First-principles data

Within HSE06, Rb₂SrZnBi₂ (R3̄m) is found to have a net magnetization of 0.00 Bohr magnetons per atom. Within r2SCAN+rVV10, CsMgAs (P4/nmm) is found to have a density ρ of 4.25 g/cm^3 and an atomization energy per atom of 2.74 eV per atom. LiAgSr₂O₄ (P4/mmm) was studied in r²SCAN, where its net magnetization equals 0.00 Bohr magnetons per atom. TaNbSe₂Cl₂ (P3m1) was studied in r2SCAN, averaged at 300 K, where its direction-averaged hole mass equals 1.16 mₑ. Within r²SCAN, Na2CuAs (Cmcm) is found to have a static εr of 14.9. CsTa₃Te₃ (Immm) was studied in r2SCAN+rVV10, from the Fermi surface, where its average plasma frequency equals 3.25 eV. Within HSE06 with spin-orbit coupling, Tl3PO4 (P63) is found to have an offset of the smallest direct gap above the band gap from the HSE06 hybrid functional with spin-orbit interaction of 0.20 eV and a valley splitting energy at the top of the valence band with the HSE06 hybrid functional of 0.000 meV. Within r2SCAN+rVV10, an upper bound, silver sulfoiodide (R3) is found to have an energy barrier for polarization reversal of 17.2 meV/atom. Within GGA-PBEsol, Na₅Pt₂H₆Cl (I4̄m2) is found to have a density ρ of 4.69 g/cm^3 and a DOS at the Fermi level of 0.08 per eV per atom. YGaS₃ (R3m) was studied in G0W0@r2SCAN (with r2SCAN's spin-orbit coupling added), where its computed smallest direct gap from G0W0 with spin-orbit coupling equals 2.20 eV and its computed energy difference between the lowest direct and fundamental quasiparticle gaps (G₀W₀ including spin–orbit coupling) equals 0.00 eV. InSi₂SCl (P3m1) (temperature: 300, bands: hse06, carriers: electrons, doping: 19) was studied in strained cells' stresses (r2SCAN+rVV10), where its longitudinal modulus CL as entered in AMSET equals 59 GPa. Within r2SCAN+rVV10, BeSn(BO₃)F (P3) is found to have a cell volume per atom of 12.1 A^3/atom. CaCd(SeCN)₄ (P1̄) was studied in HSE06, where its computed direct gap Eg^dir equals 3.97 eV. Within r²SCAN, Tl₂MgF₄ (I4/mmm) is found to have a ΔHf of -2.74 eV per atom. Ba₂(IO₃)(OH)₃ (P31m) was studied in DD-r2SCANH with spin-orbit coupling, where its lowest direct band-to-band transition energy minus band gap in DD-r2SCANH equals 0.15 eV. In experiments on GaP (F-43m), the bulk modulus is 88.7 GPa (zincblende). zinc-blende gallium(III) phosphide was studied in r²SCAN, where its bulk modulus B equals 88 GPa. Within r2SCAN with spin-orbit coupling, Bi₂TeCl (R3̄m) is found to have an energy gap at the r²SCAN level with spin–orbit interaction of 0.02 eV. Within r²SCAN, ThBC₂P (C2) is found to have a cell volume per atom of 15.8 A^3/atom. Within r2SCAN+rVV10, KScSeS (P2/m) is found to have a cell volume per atom of 24.2 A^3/atom. Within r2SCAN+rVV10, Sr₂CdSbP (Cmc2₁) is found to have a ΔHf of -1.06 eV per atom. Within r²SCAN, LiSCN (Pmn21) is found to have a minimum principal strain per unit electric field along the polar axis of -5.7 pC/N, a maximum shear piezoelectric coefficient of 11.4 pC/N and a max. thickness-shear k² of 1.8 %. Within r²SCAN, Ba₃ZnO₄ (R3m) is found to have a ΔHf of -2.43 eV per atom. Hg3TeS2 (Imm2) was studied in r2SCAN+rVV10, where its density ρ equals 7.74 g/cm^3, its decomposition energy (negative if stable) equals 45 meV/atom, its atomization energy per atom equals 1.98 eV per atom and its DOS at the Fermi level equals 0.01 per eV per atom. Measurements on NH4BF4 (Pnma) find a volume of 9.38 Å³/atom (diffraction). NH4BF4 (P-4) was studied in r2SCAN+rVV10, where its cell volume per atom equals 9.8 A^3/atom.